Compound	Space group	System	Method	Remark	Result	observed
geikielite (MgTiO3)	R-3	-	AM05	-	calculated VBM–CBM gap 3.64 eV	band gap = 3.7 eV (geikielite)
Cs2AgAuTe2	P-6m2	-	PET-OMat-S+D3(BJ) (machine-learned potential)	-	formation energy -0.62 eV/atom	-
Sr<sub>2</sub>SbBr	P4/mmm	-	r2SCAN	-	lowest ω<sub>opt</sub>(Γ) (< 0 if imaginary) 47.24 cm⁻¹	-
calcium manganese silver germanide (Ca<sub>2</sub>Mn<sub>3</sub>AgGe<sub>4</sub>)	C222	-	r2SCAN	-	total magnetic moment per atom 1.21 μB per atom	-
Sr-Cu-Ni compound Sr<sub>2</sub>CuNi<sub>2</sub>	Immm	-	r2SCAN	-	average volume per atom 21.0 Å³/atom	-
InGa<sub>3</sub>Te<sub>3</sub>Se	P3m1	(0001) biaxial strain, ε = -1.5%	rVV10	-	lowest ω<sub>opt</sub>(Γ) (< 0 if imaginary) 16.58 cm⁻¹	-
barium palladium tin silicide (BaPdSnSi<sub>2</sub>)	I4mm	-	MACE-MPA-0 (machine-learned potential)	-	average volume per atom 22.9 Å³/atom	-
titanium zirconium carbide (TiZr<sub>5</sub>C<sub>3</sub>)	R3	-	r2SCAN	-	bulk resistivity at room temperature 38.8 μΩ cm	-
copper silver bismuth oxide (CuAgBi<sub>2</sub>O<sub>4</sub>)	C2/m	-	PBEsol+U	-	calculated VBM–CBM gap 0.93 eV	-
Au-Cu-Zn compound AuCu<sub>2</sub>Zn	P4/mmm	-	r2SCAN	without LO-TO splitting	highest Γ-point phonon frequency 204 cm⁻¹	-
InAl3P3Sb	Pmm2	on the lattice of GaAl3P3Sb	GW (G0W0 from r2SCAN)	-	calculated lowest direct bandgap 1.728 eV	-
tungsten aluminum oxide (WAlO<sub>4</sub>)	C2/m	(010) biaxial strain, ε = +0.5%	PET-OMat-S+D3(BJ) (machine-learned potential)	doubtful	lowest ω<sub>opt</sub>(Γ) (< 0 if imaginary) 151.2 cm⁻¹	-
rhombohedral LaAlO<sub>3</sub>	-	-	LDA	-	average volume per atom 10.5 Å³/atom	volume = 11.05 Å³/atom (diffraction)
magnesium mercury tungsten nitride (MgHg<sub>2</sub>WN<sub>4</sub>)	I-42m	-	PBEsol	doubtful	static ε<sub>r</sub> 29.9	-
BaMgCu<sub>2</sub>V<sub>2</sub>O<sub>8</sub>	P-3	-	SCAN+rVV10	-	average volume per atom 12.2 Å³/atom	-
Na2SrSnS4	I-42m	-	r2SCAN	without LO-TO splitting	highest Γ-point phonon frequency 346 cm⁻¹	-
ZrS2	P21/m	-	PET-OMAD-S (machine-learned potential)	-	average volume per atom 19.5 Å³/atom	-
FrKBr2	R-3m	-	PBEsol	-	calculated VBM–CBM gap 3.94 eV	-
CsRbTe	P42/mmc	-	PBEsol	without LO-TO splitting	highest Γ-point phonon frequency 85 cm⁻¹	-
Hf2Ge	I4/mcm	-	BEEF-vdW	-	near-Fermi-level density of states (DOS, window half-width ≈ 0.2 eV) 0.415 states/eV per atom	-
Ba-Ag compound BaAg<sub>5</sub>	F-43m	-	PBEsol	-	near-Fermi-level density of states (DOS, window half-width ≈ 0.2 eV) 0.602 states/eV per atom	-
SrMgAlNbO6	F-43m	-	r2SCAN	doubtful: the cell and its end members may not have kept one structure	mixing enthalpy with respect to Fm-3m Sr<sub>2</sub>AlNbO<sub>6</sub> and Fm-3m Mg<sub>2</sub>AlNbO<sub>6</sub> 11.13 meV/atom	-
CoAl2	P4/mmm	-	PBEsol	-	bulk modulus B<sub>0</sub> 132 GPa	-
tungsten ruthenium vanadium carbide (WRu<sub>2</sub>VC<sub>4</sub>)	Pmm2	-	HSE12s	-	calculated VBM–CBM gap 0.00 eV	-
zirconium niobium vanadium nitride (Zr<sub>2</sub>Nb<sub>2</sub>VN<sub>5</sub>)	P3m1	-	PET-OMAD-S (machine-learned potential)	-	C<sub>44</sub> 139.9 GPa; Poisson's ratio (Voigt–Reuss–Hill average) 0.250; longitudinal sound speed in the polycrystalline material 8.056 km s⁻¹; transverse elastic wave velocity in the polycrystal 4.654 km s⁻¹; Debye temperature derived from elastic moduli 697.3 K	-
lithium magnesium aluminum selenide (LiMg<sub>2</sub>AlSe<sub>4</sub>)	I-4	-	r2SCAN	-	conduction-band effective mass 0.23 mₑ	-
SrZn2O3	Immm	-	HSE06+BSE	-	589 nm refractive index with excitonic contributions included 2.121	-
cesium nickel fluoride (Cs<sub>2</sub>NiF<sub>5</sub>)	P4/mmm	-	PBEsol+U	-	total magnetic moment per atom 0.00 μB per atom	-
Ag-Pt-Ni-Zn compound AgPtNiZn	I-4m2	-	PBEsol	-	formation energy -0.12 eV/atom	-
SiO<sub>2</sub>	Ama2	-	PBEsol	-	maximum zone-centre vibrational frequency of the computational cell 1184 cm⁻¹	-
Nb-Ni-Co compound Nb<sub>2</sub>Ni<sub>3</sub>Co	R-3m	under 7.5 GPa	HSE06	-	near-Fermi-level density of states (DOS, window half-width ≈ 0.2 eV) 1.007 states/eV per atom	-
Y-Pd-Cu-Ga compound YPd<sub>2</sub>CuGa<sub>2</sub>	P-3m1	-	HSE06	-	near-Fermi-level density of states (DOS, window half-width ≈ 0.2 eV) 0.355 states/eV per atom	-